compound	symmetry	case	theory	remark	average volume per atom [A^3/atom]	measured
ordered In$_{0.75}$Al$_{0.25}$Sb	P4/mmm	-	GGA-PBEsol	-	26	-
Nb3Si5C8	P3m1	-	r²SCAN	-	12	-
Pb$_2$Cd$_2$SSe$_3$	Cm	under 3 GPa	PET-MAD-S 1.6+D3(BJ) (machine-learned potential)	-	24	-
CsGdS$_2$	P6$_3$/mmc	-	GGA-PBEsol	-	29	volume 29.35 Å³/atom (293 K, diffraction)
WCrNi$_6$	Pmm2	uniaxial [010] strain of -1%	SevenNet-0 (machine-learned potential)	-	11	-
OsGaO4	P21/c	-0.5% biaxial strain in the (100) plane	PET-MAD-S 1.6 (machine-learned potential)	-	10	-
Mg$_3$Cd$_2$Zn$_3$O$_8$	Cm	under 3 GPa	PET-OMat-S (machine-learned potential)	-	13	-
Cr$_2$ZnN	P6$_3$/mmc	-	optB88-vdW	-	11	-
HfPd$_6$Ag	Cmmm	chemically ordered, P4/mmm	GGA-PBEsol	doubtful: it relaxed to a cell whose proportions differ from the given one's by over 8%	15	-
SrMgBi$_4$O$_8$	Cm	-	MACE-MPA-0+D3(BJ) (machine-learned potential)	-	17	-
NpCr$_2$Ge$_2$	I4/mmm	-	GGA-PBEsol	-	16	-
C$_{12}$H$_{12}$N$_2$Te$_2$	P$\bar{1}$	under 1.5 GPa	r2SCAN+D3(BJ)	doubtful: the cell isn't fully relaxed	10	C12H12N2Te2 (P-1) at ambient pressure: volume 11.63 Å³/atom (93 K, diffraction)
AuCd$_2$AlTe$_4$	I$\bar{4}$2m	-	MACE-MPA-0+D3(BJ) (machine-learned potential)	-	32	-
FrAgCu$_2$S$_2$	C2/c	chemically ordered, P$\bar{1}$	PET-MAD-S 1.6 (machine-learned potential)	doubtful: it relaxed to a cell whose proportions differ from the given one's by over 8%	30	-
NaAgTlAlS$_4$	I$\bar{4}$	-	HSE	-	24	-
Lu$_4$AsSb$_2$Bi	P2/m	-	GGA-PBEsol	-	26	-